Computed values

Within r2SCAN, tetragonal Co4CuIn3 (P4/mmm, No. 123) is found to have a formation energy of 0.23 eV per atom. Within r2SCAN, orthorhombic MoPd2Cu (Fmmm, No. 69) is found to have a formation energy of 0.07 eV per atom. cubic Cu4MgCd3Bi4 (P-43m, No. 215) was studied in PET-OMAD-S (machine-learned potential), where its formation energy equals 0.02 eV per atom. Within MS-B86bl, rhombohedral In4As3Sb (R3m, No. 160) (remark: doubtful: it includes the strain energy of another functional's geometry) is found to have a formation energy of -0.19 eV per atom. hexagonal Rb2NbVS4 (P-6m2, No. 187) was studied in r2SCAN, where its formation energy equals -1.24 eV per atom. Within RPA@r2SCAN, Pb2H3I (P-3m1) is found to have a formation energy of 0.17 eV per atom. Within SevenNet-l3i5 (machine-learned potential), orthorhombic CrBrI2 (Amm2, No. 38) (remark: not the ground state; doubtful: it includes the strain energy of another functional's geometry) is found to have a formation energy of -0.61 eV per atom. Within RPA@r2SCAN, rhombohedral AlB3N4 (R3m, No. 160) is found to have a formation energy of -1.07 eV per atom. tetragonal CuMg5 (P4/mmm, No. 123) was studied in r2SCAN, where its formation energy equals -0.01 eV per atom. Within MACE-MPA-0 (machine-learned potential), hexagonal TaGe (P6_3/mmc, No. 194) is found to have a formation energy of -0.15 eV per atom. trigonal Pb3Nb2HfO9 (P-3m1, No. 164) was studied in HSE06, where its formation energy equals -2.13 eV per atom. ZnN6 (P21/c) was studied in r2SCAN+D3(BJ) (remark: doubtful: it includes the strain energy of another functional's geometry), where its formation energy equals 0.32 eV per atom. In the lab, ZnN6 (phase not stated) shows a formation enthalpy of 52 kcal/mol (298.15 K). cubic AuGeSb (F-43m, No. 216) was studied in PBEsol, where its formation energy equals 0.02 eV per atom. monoclinic IrGa (P2_1/c, No. 14) was studied in PBEsol, where its formation energy equals -0.35 eV per atom. Measurements on IrGa (Pm-3m) find a formation enthalpy of -86.6 kJ/mol (give or take 0.019, by direct synthesis calorimetry). tetragonal CdPb4Te5 (I4/mmm, No. 139) was studied in MACE-MPA-0 (machine-learned potential), where its formation energy equals -0.40 eV per atom. Within HSE06, orthorhombic Y4P3Bi (Cmmm, No. 65) (remark: doubtful: it includes the strain energy of another functional's geometry) is found to have a formation energy of -1.61 eV per atom. Within r2SCAN+D3(BJ), trigonal CaMn2O8 (P-3m1, No. 164) is found to have a formation energy of -1.65 eV per atom. trigonal Ti3Mo3CN5 (P3m1, No. 156) was studied in PBEsol, where its formation energy equals -1.04 eV per atom. Within r2SCAN, W2P3 (C2/m) is found to have a formation energy of -0.40 eV per atom. tetragonal KCuSe (P4/nmm, No. 129) was studied in MACE-MPA-0 (machine-learned potential), where its formation energy equals -0.61 eV per atom. orthorhombic TaMoRuNi5 (Pmm2, No. 25) was studied in SevenNet-0 (machine-learned potential), where its formation energy equals -0.21 eV per atom. Within HSE06, cubic ScInBr6 (Fm-3m, No. 225) is found to have a formation energy of -1.27 eV per atom. tetragonal IrNi6Cu (P4/mmm, No. 123) was studied in PBEsol, where its formation energy equals 0.03 eV per atom. cubic Ti6GeSb (Pm-3, No. 200) was studied in PBEsol, where its formation energy equals -0.45 eV per atom. triclinic Ge4SeS3 (P1, No. 1) was studied in HSE06 (remark: doubtful: it includes the strain energy of another functional's geometry), where its formation energy equals -0.16 eV per atom. rhombohedral Sn4P5N3 (R3, No. 146) was studied in r2SCAN, where its formation energy equals 0.17 eV per atom. tetragonal PbCdS2 (P4/mmm, No. 123) was studied in RPA@r2SCAN, where its formation energy equals -0.64 eV per atom. Within r2SCAN+D3(BJ), triclinic Hf2PdS6 (P-1, No. 2) is found to have a formation energy of -1.25 eV per atom. Within N12, trigonal Y2Pt3PdZn2 (P3m1, No. 156) is found to have a formation energy of -0.85 eV per atom. Within SevenNet-l3i5 (machine-learned potential), rhombohedral CrBiTe2 (R-3m, No. 166) is found to have a formation energy of -0.12 eV per atom. Within PET-OMat-S (machine-learned potential), tetragonal Mg3LiAg2 (P4/mmm, No. 123) is found to have a formation energy of -0.20 eV per atom. hexagonal Y3Au2Pd3 (P-62m, No. 189) was studied in SG4, where its formation energy equals -0.84 eV per atom.